Calculations on CoNiAl₂ (space group P4mm) with DFT-PBEsol yield a cell volume per atom of 12.2 A^3/atom. With DFT-PBEsol, we obtain for Ta₄MnS₈ (space group P6₃/mmc) (+4.5% shear strain between [1-100] and [11-20]) (remark: not the ground state) a net magnetization of 0.26 Bohr magnetons per atom. In experiments on BaNiF4 (Cmc21), the volume is 14.59 Å³/atom (296 K, diffraction). Calculations on barium nickel fluoride (space group Cmc2₁) with MACE-MPA-0 (machine-learned potential) yield a cell volume per atom of 15.6 A^3/atom. With PBEsol+D3(BJ), we obtain for AlB₃N₄ (space group Pmm2) (at 2 GPa) a calculated direct band gap of 2.610 eV.